Simulation summary

- α-PbO2-type germania: r2SCAN+rVV10 calculated band gap 2.9 eV; vs expt.: GeO2 (rutile, P42/mnm): band gap 4.68 eV
- cubic Mg3 Se4 Zn1 [P-43m]: HSE06 calculated band gap 3.2 eV
- tetragonal O5 Pr2 S2 Ti2 [I4/mmm]: r2SCANh (remark: 4f levels left out) calculated band gap 1.9 eV
- orthorhombic lead chlorobromide (PbBrCl) [Pnma]: optB86b-vdW calculated band gap 3.4 eV
- tetragonal Ba1 F1 Mn1 P1 [P4/nmm]: HSE06 calculated band gap 2.0 eV
- CaZr4O9 [C2/m]: HSE06 calculated band gap 3.5 eV
- tetragonal magnesium germanium nitride (MgGeN2) [I-42d]: HSE06 calculated band gap 4.0 eV; vs expt.: MgGeN2 (Pna21): band gap 4.28 eV (film, optical transmittance)
- orthorhombic K1 N3 Si2 [Cmc2_1]: r²SCAN calculated band gap 4.3 eV
- Sc4ZnAl3 [R-3m]: r²SCAN calculated band gap 0.0 eV
- La2Fe2Se5 [Cmc21]: HSE06 calculated band gap 1.3 eV
- hexagonal Ge1 Mg3 O5 [P6_3mc]: HSE06 calculated band gap 3.0 eV
- KNO3 [R3m]: HSE06 calculated band gap 5.0 eV
- tetragonal As1 Cu1 In2 Te2 [I-4m2]: r2SCANh calculated band gap 0.6 eV
- orthorhombic magnesium tantalate (MgTa2O6) [Pbcn]: HSE06 calculated band gap 5.8 eV; vs expt.: MgTa2O6 (P42/mnm): band gap 4.28 eV (absorption edge in optical transmission)
- tetragonal As2 Hg1 Sn1 [I-42d]: HSE06 calculated band gap 0.0 eV
- orthorhombic F5 Sr2 [Ibam]: HSE06 calculated band gap 0.0 eV